formula, space group, case, method, remark, result, expt.
Cd3HgS3Se, "P3m1, no. 156", "V_{Cd}× defect (next to 4 S), 32-atom simulation cell", hybrid DFT (HSE06), "doubtful: the moment doesn't fit the electron count, so bands are partly filled on this k-mesh", calculated largest energy gap near the Fermi level 1.217 eV; calculated electronic gap between occupied and empty levels 0.000 eV; net magnetic moment of the simulation cell (spin only) 1 Bohr magnetons; maximum local spin moment 0.219 Bohr magnetons, -
AlLi, "R-3m, no. 166", biaxially strained by +2% in the (111) plane, DFT (PBEsol), -, length of lattice vector a 4.558 Å; length of lattice vector c 10.92 Å, -
(010)-oriented AgSe surface, "C2/c, no. 15", film 4.1 angstroms in thickness, DFT (PBEsol), -, density of states at the Fermi level 1.343 states/eV per atom, -
Nb3Ta2TiN6, "P3m1, no. 156", "Cl_{N} defect (site 5 of 6), with 4.17% chlorine", DFT (PBEsol), -, density of states within about 0.4 eV of the Fermi energy 0.236 states/eV per atom, -
diamond cubic Si, Fd-3m, "(001) surface, 16.3 Å film, hydrogen-capped", DFT (r2SCAN), -, surface formation energy with respect to the bulk and H2 molecules 0.521 J/m2, -
cubic CsPbBr3, Pm-3m, -, DFT (PBE), -, volume 43.4 Å^3/atom, volume = 40.45 Å³/atom (diffraction)
ε-InSe, -, "As_{Se} defect (site 1 of 2), with 25% arsenic", r2SCAN+D4, -, calculated largest energy gap near the Fermi level 0.287 eV; calculated electronic gap between occupied and empty levels 0.000 eV, "undoped InSe (P-6m2): band gap = 1.31 eV (4 K, near-band-edge photoluminescence peak)"
beta-GaAlO3, "C2/m, no. 12", -, DFT (PBEsol), -, calculated Eg 2.90 eV, "GaAlO3 (alloy, R-3c): band gap = 6.45 eV (film, XPS energy-loss onset)"
Al6NP2As3, Cm, -, DFT (r2SCAN), -, volume 19.6 Å^3/atom, -
Ti5V3Si8, Cmmm, "neutral Ti vacancy (site 1 of 3), 32-atom cell, from the pure elements", DFT (PBEsol), -, energy of formation 1.69 eV, -
(100)-oriented In2O3 surface, "C2/m, no. 12", film 19.3 angstroms in thickness, DFT-LDA, -, ionisation energy 6.75 eV, In2O3 (Ia-3): ionisation energy = 8.15 eV
hexagonal La2O2S, P-3m1, "neutral S vacancy, 30-atom cell", DFT (PBE), -, average outward movement of the atoms coordinating the defect site -0.003 Å; maximum host-atom displacement 0.021 Å, -